{"compound": "Th3Si2", "space_group": "P4/mbm", "method": "HSE06", "net spin moment [Bohr magnetons per atom]": 0.00}
{"compound": "LiN₃", "space_group": "C2/m", "method": "r2SCAN", "compression modulus [GPa]": 40, "measured": "bulk modulus 19.1 GPa (equation of state)"}
{"compound": "Tm2CdS4", "space_group": "Fd-3m", "method": "BLYP", "V/N [Å³ per atom]": 26.1}
{"compound": "alpha-BeH₂", "space_group": "Ibam", "method": "r²SCAN+D4, Reuss's bound, as under hydrostatic pressure", "compression modulus [GPa]": 27}
{"compound": "pyrite-type NiSe2", "space_group": "Pa-3", "method": "MS2", "remark": "in its own antiferromagnetic order", "net spin moment [Bohr magnetons per atom]": 0.00}
{"compound": "PbO-type FeSe", "method": "BLYP", "remark": "it relaxed far from the starting structure; in its own antiferromagnetic order", "net spin moment [Bohr magnetons per atom]": 0.00}
{"compound": "cubic ZrO₂", "space_group": "Fm3̄m", "method": "PBE0", "highest zone-centre mode frequency (LO/TO splitting included) [cm-1]": 685, "ωLO(Γ) [cm-1]": 685, "measured": "zone-centre LO phonon 680 cm⁻¹ (fluorite)"}
{"compound": "GdAlO₃ perovskite", "method": "PBEsol", "remark": "on the crystal relaxed again in that", "static εr": 19.9, "measured": "static permittivity 18 (perovskite, ceramic, at microwave frequency)"}
{"compound": "marcasite-type RuSb2", "space_group": "Pnnm", "method": "HSE06", "computed direct band gap [eV]": 0.93, "measured": "smallest direct gap 0.79 eV (orthorhombic marcasite-type, single crystal, along c, infrared reflectivity)"}
{"compound": "trippkeite CuAs₂O₄", "method": "r²SCANh, Reuss's bound, as under hydrostatic pressure", "compression modulus [GPa]": 31}
{"compound": "colquiriite-type LiSrAlF₆", "method": "B3LYP", "computed direct band gap [eV]": 9.82, "measured": "optical gap 10.4 eV (optical absorption edge)"}
{"compound": "hexagonal LiIO₃", "method": "r²SCAN+rVV10", "energy of cohesion [eV per atom]": 3.38}